Simulation summary

formula	symmetry	case	theory	result	experiment
AgMgPd2Sr	Pmmn, No. 59	NM calculation	DFT-r2SCAN	crystal density 6.91 g/cc; cohesive energy of the solid 3.38 eV/atom; Fermi-level density of states 0.32 per eV per atom	-
Li2BaCaH6	P4/mmm	-	DFT-r2SCAN	crystal density 2.95 g/cc; cohesive energy of the solid 2.70 eV/atom	-
HfO2: polar orthorhombic HfO2 with 1 O, 1 Y and 2 H added, and 1 Hf removed, in charge state +1, structure c98054	-	-	our DFT code (PBEsol)	energy relative to the initial configuration 0.14 eV	-
SrGeO3	Pm-3m	element: O, temperature: 1200, vacancies: 2	PET-MAD, by classical dynamics	log₁₀ of the oxygen self-diffusion coefficient (or its upper limit) from molecular dynamics with a universal machine-learning potential at 1200 K with 2% of O sites vacant -6.29 cm²/s; log₁₀ of the MD-simulated 1200 K O ionic conductivity σ (O vacancy fraction 2%, universal MLIP, may be an upper limit) -0.70 S/cm; activation energy for O diffusion with 2% O vacancies from MD with a universal potential 0.67 eV	-
AuSbY	F-43m, No. 216	-	r²SCAN+rVV10	cell volume per atom 26 Å³/atom	-
Ca in a 10 nm thick Ga18In18N36 layer	-	-	VASP (PBE+U)	defect level above the VBM 0.5029 eV; e⁻ capture barrier 0.299 eV; log10(τ_SRH) -6.05 s	-
10^15 cm⁻³ S-doped CuI from growth at 200 °C and anion share 0.8	-	-	VASP (PBEsol with hybrid band edges)	log₁₀ of the hole density in cm⁻³ 18.71; log₁₀ of the concentration of compensating charges in cm⁻³ 16.37; log₁₀ of the solubility C_sol in cm⁻³ 16.70; supersaturation (μ − μ_sat) -0.0800 eV	-
ordered CuAlSe0.5S1.5	Pm, No. 6	-	HSE06+D3	E_f -0.9 eV/atom	-
NaAsSeS	Cc	-	DFT-HSE06	calculated minimum direct energy gap 1.55 eV	-
Hf4Mo9Re3Y2	P-3m1, No. 164	-	DFT-PBE	E_f -0.1 eV/atom	-
ZnSb2O6	P42/mnm	-	r²SCAN+rVV10	E_f -1.7 eV/atom	-
As2BeCaZn	P2/m, No. 10	-	DFT-HSE06	calculated bandgap energy 1.0 eV	-
Ac2I2Tl	P-3m1, No. 164	-	vdW-DF-cx	crystal density 7.25 g/cc; energy relative to competing phases 67 meV atom⁻¹; Fermi-level density of states 0.47 per eV per atom	-
Ag2O7U2	Imma, No. 74	-	DFT-HSE06	calculated bandgap energy 2.9 eV	-
Y3Ni	Pnma	no spin	DFT-r2SCAN	crystal density 5.09 g/cc; cohesive energy of the solid 4.45 eV/atom; Fermi-level density of states 0.961 per eV per atom	-
La2PbRu2	Cmmm, No. 65	NM calculation	DFT-r2SCAN	crystal density 8.79 g/cc; cohesive energy of the solid 5.02 eV/atom; Fermi-level density of states 0.921 per eV per atom	-
CaO4U	R-3m, No. 166	-	DFT-r2SCAN	crystal density 7.44 g/cc; energy relative to competing phases -127 meV atom⁻¹; cohesive energy of the solid 6.63 eV/atom	density 7.45 g/cm³
HfSbSc	Cmcm, No. 63	-	r²SCAN+rVV10	crystal density 8.10 g/cc; energy relative to competing phases 6 meV atom⁻¹; cohesive energy of the solid 5.34 eV/atom; Fermi-level density of states 0.56 per eV per atom	-
NNa3O4	R3c, No. 161	-	DFT-r2SCAN	E_f -1.1 eV/atom	-
Be3N2	Ia-3, No. 206	-	DFT-r2SCAN	cell volume per atom 7 Å³/atom	volume 6.75 Å³/atom (diffraction)
(001)-oriented ClTeY surface	Pmmn, No. 59	-	vdW-DF-cx	ionization potential 5.4 eV	-
(0001)-oriented O6Sb2TiZn surface	R3, No. 146	-	r²SCAN+rVV10	IE (semilocal DFT) 5.34 eV; EA (semi-local DFT) 2.78 eV	-
(001)-oriented AuHo2NiSb2 surface	P-4m2, No. 115	-	learned potential, on a structure that it relaxed and DFT didn't	carbon adsorption energy predicted by a machine-learning interatomic potential on a structure optimised by the potential rather than by DFT 3.70 eV; CH3 adsorption energy from a machine learning potential (structure relaxed with that potential, not DFT) 0.16 eV; adsorption energy difference (C minus CH3) from a machine-learning interatomic potential at its own optimized geometry without DFT reoptimization 3.54 eV	-
ilmenite-type CuO3V	R-3, No. 148	-	r²SCAN+U	cell volume per atom 10 Å³/atom	-